{"formula": "Ba2Zn3As2O2", "sg": "I4/mmm", "case": "on the lattice of Sr2Zn3As2O2", "xc": "PBEsol", "remark": "without LO-TO splitting", "highest optical phonon frequency at Γ [cm⁻¹]": 464}
{"formula": "VHfSi2", "sg": "Pmmm", "case": "on the lattice of VTiSi2", "xc": "SCAN", "D(E) averaged from about 0.2 eV below to about 0.2 eV above EF [states/eV per atom]": 0.563, "average band velocity magnitude at EF [10⁵ m/s]": 4.822}
{"formula": "Sn2CGe", "sg": "P3m1", "case": "uniaxial strain ∥ [0001]: +2%, transverse dimensions constant", "xc": "PBEsol", "D(E) averaged from about 0.2 eV below to about 0.2 eV above EF [states/eV per atom]": 0.273, "average band velocity magnitude at EF [10⁵ m/s]": 4.037}
{"formula": "Cd3S2Se", "sg": "P3m1", "case": "uniaxial [0001] strain of +2%", "xc": "HSE06@PBE", "calculated band gap [eV]": 1.39}
{"formula": "ScIn3O6", "sg": "P-3m1", "xc": "PBE", "remark": "doubtful", "hole conductivity effective mass (directional harmonic mean) [mₑ]": 2.496}
{"formula": "Au3PtTh2", "sg": "P-6m2", "case": "with the lattice vectors of Th2CoAu3", "xc": "r2SCAN", "average nearest-neighbour interatomic distance [angstrom]": 2.852, "avg. NN distance at the Pt site (3 neighbors) [angstrom]": 2.685}
{"formula": "ordered Hf0.75Zr0.25S2", "sg": "C2/m", "case": "uniaxial [001] strain of +2%", "xc": "PBE+D3(BJ)", "cell parameter a [angstrom]": 23.81, "b [angstrom]": 3.597, "unit cell dimension c [angstrom]": 6.371, "volumetric mass density [g/cm^3]": 5.589, "average nearest-neighbour interatomic distance [angstrom]": 2.541, "shortest center-to-vertex distance in the Hf coordination polyhedron [angstrom]": 2.537}
{"formula": "Lu4CoSn8", "sg": "Pmm2", "case": "-0.5% biaxial strain in the (001) plane", "xc": "r2SCAN", "largest Sn–ligand distance in the first coordination shell [angstrom]": 3.731, "out-of-plane strain normal to (001) [%]": 0.580}
{"formula": "ordered Ta0.5Nb0.5N", "sg": "C2/m", "xc": "PBEsol", "D(E) averaged from about 0.2 eV below to about 0.2 eV above EF [states/eV per atom]": 0.188}
{"formula": "CaF2", "sg": "Fm-3m", "xc": "r2SCAN", "average volume per atom [Å^3/atom]": 13.5, "experimental value": "volume = 13.58 Å³/atom (diffraction)"}
{"formula": "SnZrCs4I12", "sg": "R-3m", "xc": "PET-MAD-S 1.6+D3(BJ) (machine-learned potential)", "average volume per atom [Å^3/atom]": 42.9}
{"formula": "La3Si2N3O4", "sg": "Immm", "case": "(001)-plane biaxial strain: +2.25%", "xc": "PBE", "largest Si–ligand distance in the first coordination shell [angstrom]": 1.917, "out-of-plane strain normal to (001) [%]": -2.760}
{"formula": "GeBi3SbTe7", "sg": "P3m1", "xc": "rVV10", "minimum optical phonon frequency ω_min at the Γ point (imaginary modes negative) [cm⁻¹]": 12.41}
{"formula": "Ni3Co3Fe2", "sg": "Fmmm", "xc": "EAM (force field)", "average volume per atom [Å^3/atom]": 11.2}
{"formula": "ordered Sn0.5Si0.5O2", "sg": "Cmmm", "case": "uniaxial [100] strain of -0.5%", "xc": "HSE06@PBE", "calculated band gap [eV]": 3.71}
{"formula": "Ag3In", "sg": "P-3m1", "case": "+1.2% biaxial strain in the (0001) plane", "xc": "PBEsol", "calculated band gap [eV]": 0.00}
{"formula": "cubic BaF2", "case": "(110)-plane biaxial strain: -3%", "xc": "revTPSS", "calculated band gap [eV]": 7.15, "experimental value": "unstrained BaF2 (cubic fluorite, Fm-3m): band gap = 11.0 eV"}
{"formula": "TaGa3", "sg": "I4/mmm", "xc": "TPSS", "average volume per atom [Å^3/atom]": 15.6, "experimental value": "volume = 16.05 Å³/atom (diffraction)"}
{"formula": "wurtzite GaAs", "case": "uniaxial [11-20] strain of -1.5%", "xc": "GFN1-xTB (tight binding)", "minimum optical phonon frequency ω_min at the Γ point (imaginary modes negative) [cm⁻¹]": 46.20}
{"formula": "LiScSTe", "sg": "Pmm2", "xc": "r2SCAN", "average volume per atom [Å^3/atom]": 22.6}
{"formula": "A-type Y2O3", "sg": "P-3m1", "case": "+1% biaxial strain in the (0001) plane", "xc": "GW (G0W0@PBE)", "calculated minimum direct energy gap [eV]": 5.759, "experimental value": "unstrained Y2O3 (Ia-3): band gap = 5.6 eV (approximate)"}
{"formula": "γ-CuBr", "sg": "F-43m", "xc": "HSE06+D3(BJ)", "calculated band gap [eV]": 2.13, "experimental value": "band gap = 3.07 eV"}
{"formula": "NbRuN2", "sg": "P3m1", "xc": "PBE", "average volume per atom [Å^3/atom]": 12.6}
{"formula": "Ni2CoFe4", "sg": "R-3m", "xc": "AM05", "D(E) averaged from about 0.2 eV below to about 0.2 eV above EF [states/eV per atom]": 1.239, "DOS spin polarization near EF [%]": -74.87, "maximum atom-resolved spin moment [μ_B]": 2.749}
{"formula": "Cs2SiF6", "sg": "Fm-3m", "xc": "r2SCAN", "average volume per atom [Å^3/atom]": 19.4, "experimental value": "volume = 19.52 Å³/atom (diffraction)"}
{"formula": "AlIn2P3", "sg": "P-3m1", "case": "ordered P3m1 structure with 17% unlike-atom pairs", "xc": "LDA", "remark": "doubtful: it includes the strain energy of another functional's geometry", "E_form [eV atom⁻¹]": -0.12}
{"formula": "SiO2", "sg": "P6222", "xc": "PBE+D3(BJ)", "ΔE relative to P3221 [meV per atom]": 40.45}
{"formula": "InAgTe2", "sg": "R3m", "case": "(11-20)-plane biaxial strain: -0.8%", "xc": "vdW-DF-cx", "calculated band gap [eV]": 0.00, "experimental value": "unstrained InAgTe2 (chalcopyrite, I-42d): band gap = 0.95 eV (thermal gap at 0 K)"}
{"formula": "ordered Na0.5Li0.5S", "sg": "P3m1", "xc": "PBEsol", "energy relative to the ordered P63/mmc structure [meV per atom]": 17.42}
{"formula": "ordered CsCl0.5Br0.5", "sg": "C2/m", "xc": "PBE", "shortest center-to-vertex distance in the Br coordination polyhedron [angstrom]": 3.635, "largest Br–ligand distance in the first coordination shell [angstrom]": 3.675}
{"formula": "Pd2AgCo2Si5", "sg": "P4mm", "xc": "PBEsol", "E_form [eV atom⁻¹]": -0.27}
{"formula": "ordered Sn0.2Si0.8C", "sg": "Imm2", "xc": "PBEsol", "remark": "doubtful", "ε∞ (isotropic average)": 7.727, "long-wavelength refractive index n∞ averaged over polarisation directions": 2.780}